Simulation summary

When Mn4NiO5 (Amm2, No. 38) is calculated with PBE+U, the magnetic moment is 0.3 Bohr magnetons per atom. When EuGeN2 (P3m1) (on the lattice of EuSnN2) is calculated with r2SCAN+rVV10, the magnetic moment is 1.7 Bohr magnetons per atom. When L10 NiFe (P4/mmm) is calculated with DFT (LDA), the magnetic moment is 1.4 Bohr magnetons per atom. When NiFe (alloy, Fm-3m) is measured, the saturation moment per atom is 1.64 μB (magnetic induction). We ran DFT-PBE on D019 Fe3Sn (+1% (0001) biaxial strain, out-of-plane dimension fixed) and found that its magnetic moment is 1.8 Bohr magnetons per atom. Measurements on Fe3Sn (P63/mmc) find a net moment of 1.7 μB/atom (at 2 K, by SQUID magnetometry, on a single crystal). When Sn2CoZnS4 (P4/mmm) is calculated with optB86b-vdW (remark: doubtful), the magnetic moment is 0.2 Bohr magnetons per atom. We ran DFT-r2SCAN on Ca2FeSbO6 (P2_1/m, No. 11) and found that its magnetic moment is 0.0 Bohr magnetons per atom. When ordered Zr0.5Ti0.5Br1.5Cl1.5 (P31m, No. 157) is calculated with PBE+D3(BJ), the magnetic moment is 0.0 Bohr magnetons per atom. When CoFe (Cm, No. 8) (+2.4% [100] uniaxial strain) is calculated with DFT-PBEsol, the magnetic moment is 2.2 Bohr magnetons per atom. Experiment gives unstrained CoFe (CuZn type, Pm-3m) a saturation moment per atom of 2.35 μB (0 K, ordered state). We ran DFT-PBEsol on CdCoSeTe (Cm, No. 8) (cell parameters taken from CdMnSeTe) and found that its magnetic moment is 0.0 Bohr magnetons per atom. We ran DFT (LDA) on B2 NiMn (Pm-3m, No. 221) (+2% (001) biaxial strain, out-of-plane dimension fixed) and found that its magnetic moment is 2.2 Bohr magnetons per atom. We ran PBE+U on ReMn2O6 (P4_2/mnm, No. 136) and found that its magnetic moment is 1.0 Bohr magnetons per atom. When FeCoCuPb (F-43m, No. 216) is calculated with DFT-PBEsol, the magnetic moment is 1.0 Bohr magnetons per atom. When Cu2In2HfSnO8 (Imm2, No. 44) is calculated with DFT-PBEsol, the magnetic moment is 0.0 Bohr magnetons per atom. When an atomically thin sheet of Cr4S3OBr4 (isotropic in-plane strain of +0.5%) is calculated with DFT (LDA), the magnetic moment is 1.0 Bohr magnetons per atom. We ran DFT-PBE on Lu3Co6Ge2 (Im-3m) and found that its magnetic moment is 0.3 Bohr magnetons per atom. We ran DFT-PBEsol on CoAg2 (P-3m1, No. 164) (remark: not the ground state) and found that its magnetic moment is 0.5 Bohr magnetons per atom. When MnCoFe2 (C2/m) (+3.38% shear strain between [100] and [010]) is calculated with DFT-r2SCAN, the magnetic moment is 2.5 Bohr magnetons per atom. We ran DFT-HSE06 on Mg2CdFeO4 (P4/mmm, No. 123) (at p = 10 GPa) and found that its magnetic moment is 0.5 Bohr magnetons per atom. We ran DFT-r2SCAN on Sr2MnVO6 (C2/m, No. 12) and found that its magnetic moment is 0.0 Bohr magnetons per atom. When half-Heusler ErPtBi is calculated with DFT-r2SCAN, the magnetic moment is 1.0 Bohr magnetons per atom. When InVSe4 (P21/c) (-0.5% uniaxial strain along [010]) is calculated with DFT-PBEsol, the magnetic moment is 0.2 Bohr magnetons per atom. We ran DFT-PBE on MnCo (R-3m, No. 166) (remark: doubtful) and found that its magnetic moment is 0.3 Bohr magnetons per atom. We ran DFT-PBE on Y2Ti2O3S3 (P-4m2, No. 115) and found that its magnetic moment is 0.1 Bohr magnetons per atom. We ran PBE+U on Li7VO6 (R3, No. 146) and found that its magnetic moment is 0.0 Bohr magnetons per atom.